Within Boltzmann equation in r²SCAN, monoclinic ordered In0.25Al0.75N (Cm, no. 8) is found to have a Wigner coherence term as a fraction of the total lattice thermal conductivity at room temperature (r2SCAN, Boltzmann transport) of 0.10 %, a highest-to-lowest directional ratio of lattice thermal conductivity κl at room temperature obtained by solving the BTE with r2SCAN force constants of 1.58, a minimum principal component of κph(300 K) from the BTE at the r²SCAN level of 69.19 W/(m·K), an average phonon broadening relative to mode frequency at room temperature from the BTE with the r2SCAN functional of 0.30 % and an average lattice thermal conductivity at room temperature (r2SCAN) of 85.3 W/(m·K).
Within Boltzmann equation in r²SCAN+rVV10, ZrTeSe (P3m1) (remark: relaxed again to a volume 9% larger than its try's) is found to have a Wigner coherence term as a fraction of the total lattice thermal conductivity at room temperature (r2SCAN, Boltzmann transport) of 0.69 % and a mode-averaged phonon linewidth normalized by frequency at room temperature in r2SCAN with van der Waals corrections of 1.5 %.
delafossite AgScO2 was studied in Boltzmann equation in r²SCAN, where its Wigner coherence term as a fraction of the total lattice thermal conductivity at room temperature (r2SCAN, Boltzmann transport) equals 0.75 %, its highest-to-lowest directional ratio of lattice thermal conductivity κl at room temperature obtained by solving the BTE with r2SCAN force constants equals 1.38, its minimum principal component of κph(300 K) from the BTE at the r²SCAN level equals 21.28 W/(m·K), its mean fractional phonon linewidth ⟨Γ/ω⟩ at room temperature from r²SCAN equals 3.3 % and its isotropic average of the lattice thermal conductivity tensor at room temperature (Boltzmann transport, r2SCAN meta-GGA) equals 23.95 W/(m·K).
trigonal Sr2Bi2Te5 (P-3m1, no. 164) was studied in Boltzmann equation in r²SCAN+rVV10, where its Wigner coherence term as a fraction of the total lattice thermal conductivity at room temperature (r2SCAN, Boltzmann transport) equals 7.93 %, its highest-to-lowest directional ratio of lattice thermal conductivity κl at room temperature obtained by solving the BTE with r2SCAN force constants equals 2.69, its minimum principal component of κph(300 K) from the BTE at the r²SCAN level equals 0.80 W/(m·K), its average phonon broadening relative to mode frequency at room temperature from the BTE with the r2SCAN functional equals 1.75 % and its isotropic average of the lattice thermal conductivity tensor at room temperature (Boltzmann transport, r2SCAN meta-GGA) equals 1.70 W/(m·K).
Within Boltzmann equation in r²SCAN+rVV10, rhombohedral KNdTe2 (R-3m, no. 166) is found to have a Wigner coherence term as a fraction of the total lattice thermal conductivity at room temperature (r2SCAN, Boltzmann transport) of 2.53 %, a highest-to-lowest directional ratio of lattice thermal conductivity κl at room temperature obtained by solving the BTE with r2SCAN force constants of 1.89, a minimum principal component of κph(300 K) from the BTE at the r²SCAN level of 1.81 W/(m·K), an average phonon broadening relative to mode frequency at room temperature from the BTE with the r2SCAN functional of 1.42 % and a direction-averaged lattice thermal conductivity κL at room temperature from dispersion-corrected r2SCAN of 2.9 W/(m·K).
orthorhombic RaNb2O6 (C2221, no. 20) was studied in Boltzmann equation in r²SCAN, where its Wigner coherence term as a fraction of the total lattice thermal conductivity at room temperature (r2SCAN, Boltzmann transport) equals 30.38 %, its highest-to-lowest directional ratio of lattice thermal conductivity κl at room temperature obtained by solving the BTE with r2SCAN force constants equals 1.33, its minimum principal component of κph(300 K) from the BTE at the r²SCAN level equals 1.79 W/(m·K), its average phonon broadening relative to mode frequency at room temperature from the BTE with the r2SCAN functional equals 3.28 % and its average lattice thermal conductivity at room temperature (r2SCAN) equals 1.99 W/(m·K).
monoclinic Ga2Si2O7 (P21/c, no. 14) was studied in Boltzmann equation in r²SCAN, where its Wigner coherence term as a fraction of the total lattice thermal conductivity at room temperature (r2SCAN, Boltzmann transport) equals 3.67 %, its highest-to-lowest directional ratio of lattice thermal conductivity κl at room temperature obtained by solving the BTE with r2SCAN force constants equals 1.33, its minimum principal component of κph(300 K) from the BTE at the r²SCAN level equals 8.67 W/(m·K), its average phonon broadening relative to mode frequency at room temperature from the BTE with the r2SCAN functional equals 1.48 %, its isotropic average of the lattice thermal conductivity tensor at room temperature (Boltzmann transport, r2SCAN meta-GGA) equals 10.22 W/(m·K) and its isotropically averaged lattice contribution to the thermal conductivity for a crystallite size of 50 nm at room temperature (DFT, r2SCAN) equals 4.5 W/(m·K).
monoclinic Cu2MgSiTeS3 (Cm, no. 8) was studied in Boltzmann equation in r²SCAN, where its Wigner coherence term as a fraction of the total lattice thermal conductivity at room temperature (r2SCAN, Boltzmann transport) equals 3.08 %, its highest-to-lowest directional ratio of lattice thermal conductivity κl at room temperature obtained by solving the BTE with r2SCAN force constants equals 1.20, its minimum principal component of κph(300 K) from the BTE at the r²SCAN level equals 4.00 W/(m·K), its average phonon broadening relative to mode frequency at room temperature from the BTE with the r2SCAN functional equals 3.21 % and its average lattice thermal conductivity at room temperature (r2SCAN) equals 4.53 W/(m·K).
As measured, YPdSb (F-43m) has a thermal conductivity of 2.4 W/(m K) (300 K, lattice part). Within Boltzmann equation in r²SCAN, half-Heusler YPdSb (F-43m) is found to have a Wigner coherence term as a fraction of the total lattice thermal conductivity at room temperature (r2SCAN, Boltzmann transport) of 1.00 %, a highest-to-lowest directional ratio of lattice thermal conductivity κl at room temperature obtained by solving the BTE with r2SCAN force constants of 1.00, a minimum principal component of κph(300 K) from the BTE at the r²SCAN level of 7.14 W/(m·K), an average phonon broadening relative to mode frequency at room temperature from the BTE with the r2SCAN functional of 0.60 % and an average lattice thermal conductivity at room temperature (r2SCAN) of 7.14 W/(m·K).
tetragonal Rh2UO6 (P42/mnm, no. 136) was studied in Boltzmann equation in r²SCAN, where its Wigner coherence term as a fraction of the total lattice thermal conductivity at room temperature (r2SCAN, Boltzmann transport) equals 1.43 %, its highest-to-lowest directional ratio of lattice thermal conductivity κl at room temperature obtained by solving the BTE with r2SCAN force constants equals 1.12, its minimum principal component of κph(300 K) from the BTE at the r²SCAN level equals 21.01 W/(m·K), its average phonon broadening relative to mode frequency at room temperature from the BTE with the r2SCAN functional equals 0.70 %, its isotropic average of the lattice thermal conductivity tensor at room temperature (Boltzmann transport, r2SCAN meta-GGA) equals 21.82 W/(m·K) and its isotropically averaged lattice contribution to the thermal conductivity for a crystallite size of 50 nm at room temperature (DFT, r2SCAN) equals 9.2 W/(m·K).
Within Boltzmann equation in r²SCAN+rVV10, tetragonal CdSb2 (I4122, no. 98) is found to have a Wigner coherence term as a fraction of the total lattice thermal conductivity at room temperature (r2SCAN, Boltzmann transport) of 5.00 %, a highest-to-lowest directional ratio of lattice thermal conductivity κl at room temperature obtained by solving the BTE with r2SCAN force constants of 1.88, a minimum principal component of κph(300 K) from the BTE at the r²SCAN level of 1.33 W/(m·K), an average phonon broadening relative to mode frequency at room temperature from the BTE with the r2SCAN functional of 3.10 % and a direction-averaged lattice thermal conductivity κL at room temperature from dispersion-corrected r2SCAN of 1.72 W/(m·K).
Within Boltzmann equation in r²SCAN+rVV10, rhombohedral Bi8Te3 (R-3m, no. 166) is found to have a Wigner coherence term as a fraction of the total lattice thermal conductivity at room temperature (r2SCAN, Boltzmann transport) of 9.00 % and an average phonon broadening relative to mode frequency at room temperature from the BTE with the r2SCAN functional of 1.40 %.
orthorhombic Gd5Y3O12 (I212121, no. 24) was studied in Boltzmann equation in r²SCAN, where its Wigner coherence term as a fraction of the total lattice thermal conductivity at room temperature (r2SCAN, Boltzmann transport) equals 5.79 % and its average phonon broadening relative to mode frequency at room temperature from the BTE with the r2SCAN functional equals 1.47 %.
tetragonal ordered MgTe0.2Se0.8 (I-4m2, no. 119) was studied in Boltzmann equation in r²SCAN+rVV10, where its Wigner coherence term as a fraction of the total lattice thermal conductivity at room temperature (r2SCAN, Boltzmann transport) equals 1.00 %, its highest-to-lowest directional ratio of lattice thermal conductivity κl at room temperature obtained by solving the BTE with r2SCAN force constants equals 1.81, its minimum principal component of κph(300 K) from the BTE at the r²SCAN level equals 7.44 W/(m·K), its average phonon broadening relative to mode frequency at room temperature from the BTE with the r2SCAN functional equals 0.70 % and its direction-averaged lattice thermal conductivity κL at room temperature from dispersion-corrected r2SCAN equals 11.5 W/(m·K).
rhombohedral MnTi3Se6 (R-3, no. 148) was studied in Boltzmann equation in r²SCAN, where its Wigner coherence term as a fraction of the total lattice thermal conductivity at room temperature (r2SCAN, Boltzmann transport) equals 10.05 % and its mean fractional phonon linewidth ⟨Γ/ω⟩ at room temperature from r²SCAN equals 3.3 %.
orthorhombic SrGd2O4 (Pnma, no. 62) was studied in Boltzmann equation in r²SCAN, where its Wigner coherence term as a fraction of the total lattice thermal conductivity at room temperature (r2SCAN, Boltzmann transport) equals 14.63 % and its mean fractional phonon linewidth ⟨Γ/ω⟩ at room temperature from r²SCAN equals 3.5 %.